compound & space group & method & mean atomic volume [Å3/atom] & measured \\
\hline
La3(CN2)4I & P21/m & r²SCAN+rVV10 & 17.5 & - \\
CuMgI₃ & #166 & r²SCAN+rVV10 & 31.0 & - \\
alpha-vanadyl sulfate & #85 & r²SCAN & 11.0 & volume = 11.48 Å³/atom (diffraction) \\
InTiCl₃ & #15 & r²SCAN+U+rVV10 & 25.4 & - \\